Computed values

When VPd2Pt2 (P4/m) (1 + 1 superlattice) is calculated with PBEsol, the formation enthalpy is -0.31 eV atom⁻¹.

When BaCaZn2Bi2H2 (Pm) (2 + 2 superlattice) is calculated with GLLB-SC, the electron effective mass m* is 0.04 m₀.

When CoNb3 (Pm-3n) is calculated with SevenNet-0 (machine-learned potential), the bulk elastic modulus is 202 GPa.

When K6OSeS (P-3m1) (2 + 2 superlattice) is calculated with HSE06, the median energy of optical transitions is 7.093 eV.

We ran HSE06 on Sc6SiGeS4 (Pmmm) (superlattice, 1/1 stacking) and found that its mean atomic volume is 18.6 Å³/atom.

When Fe2CoNi4W (P4/mmm) (1 + 1 superlattice) is calculated with GAM, the formation enthalpy is 0.07 eV atom⁻¹.

We ran PBEsol on Cu2LaCaGe4 (Amm2) and found that its mean atomic volume is 19.1 Å³/atom.

When TaPd5 (C2/m) is calculated with OFR2 (remark: doubtful: it includes the strain energy of another functional's geometry), the formation enthalpy is -0.40 eV atom⁻¹.

We ran PET-OMAD-S (machine-learned potential) on SnAl4Ca2Ge (Cmmm) and found that its mean atomic volume is 20.2 Å³/atom.

When Al10WMo (P321) (superlattice, 2/2 stacking) is calculated with PBEsol, the formation enthalpy is -0.20 eV atom⁻¹.

We ran r2SCAN+rVV10 on an ultrathin sheet of Ni3GeTe2 and found that its work function is 4.45 eV.

When CdI2-type GeI2 (P-3m1) is calculated with LDA, the theoretical E_gap is 1.82 eV. Experiment gives it a band gap of 2.59 eV (optical measurement).

When Zr2InGa (Cmmm) is calculated with PBEsol, the formation enthalpy is -0.44 eV atom⁻¹.

We ran SevenNet-0 (machine-learned potential) on IrCoLiSi (F-43m) (superlattice, 1/1 stacking) and found that its bulk elastic modulus is 185 GPa.

When Ag4FeHf (F-43m) is calculated with r2SCAN, the N(E) within ~0.4 eV of E_F is 0.906 states/eV per atom, the spin polarisation near the Fermi level is -47.36 %, the highest Γ-point phonon frequency of the simulation cell is 300.6 cm^-1 and the highest spin moment of any atom is 3.160 μB.

When MoPt2-type Ni2V is calculated with HSE12s, the N(E) within ~0.4 eV of E_F is 0.587 states/eV per atom.

We ran RPA@r2SCAN on cadmium carbodiimide (R-3m) and found that its formation enthalpy is 0.11 eV atom⁻¹.

We ran PBEsol on PbW3 (Pm-3n) and found that its N(E) within ~0.4 eV of E_F is 0.571 states/eV per atom.

When 2H-metallic silver is calculated with HSE06, the mean atomic volume is 17.7 Å³/atom. When it is measured, the volume is 17.81 Å³/atom (diffraction).

We ran PBEsol on WMoB2O8 (P-4) (superlattice, 2/2 stacking) and found that its N(E) within ~0.4 eV of E_F is 0.321 states/eV per atom, its spin polarisation near the Fermi level is 5.41 % and its highest spin moment of any atom is 0.376 μB.

We ran PBEsol on MAX-phase GaTi2C and found that its mean atomic volume is 13.3 Å³/atom.

When NiAg (Cmmm) is calculated with LDA, the N(E) within ~0.4 eV of E_F is 1.180 states/eV per atom, the spin polarisation near the Fermi level is -39.59 % and the highest spin moment of any atom is 0.409 μB.

We ran r2SCAN on In2PdNiPt2Y2 (P3m1) (superlattice, 2/2 stacking) and found that its mean atomic volume is 19.6 Å³/atom.

We ran PBEsol on RuAl2 (Pnma) and found that its theoretical E_gap is 0.00 eV. In the lab, RuAl2 (Fddd) shows a band gap of 0.3 eV (polycrystal, 95% dense, Arrhenius fit of resistivity above 500 K).

When Mg2RbCsSb2 (P4mm) is calculated with EV93, the electron effective mass m* is 0.29 m₀.

We ran PET-MAD-S 1.6 (machine-learned potential) on Sc4BC (P-4m2) (superlattice, 2/2 stacking) and found that its formation enthalpy is -0.36 eV atom⁻¹.

When Cr2TiTe2Se2 (P21/m) (2 + 2 superlattice) is calculated with r2SCAN, the N(E) within ~0.4 eV of E_F is 0.316 states/eV per atom, the spin polarisation near the Fermi level is 90.78 % and the highest spin moment of any atom is 3.571 μB.

When CdAgLaP2 (P3m1) is calculated with RPA@r2SCAN, the formation enthalpy is -0.75 eV atom⁻¹.

When RuCo3Y2Si2Ge2 (Pmm2) (superlattice, 1/1 stacking) is calculated with PBEsol, the mean atomic volume is 15.3 Å³/atom.

When WZr2Si2 (P4/mbm) is calculated with TPSS (remark: doubtful: it includes the strain energy of another functional's geometry), the formation enthalpy is -0.79 eV atom⁻¹.

We ran SevenNet-0 (machine-learned potential) on CdZnAu2Mg4Ba2 (P4mm) (superlattice, 1/1 stacking) (remark: doubtful: it relaxed to a cell whose proportions differ from the given one's by over 8%) and found that its formation enthalpy is -0.42 eV atom⁻¹.

When Hf2HgN (P63/mmc) is calculated with PBEsol, the theoretical E_gap is 0.00 eV.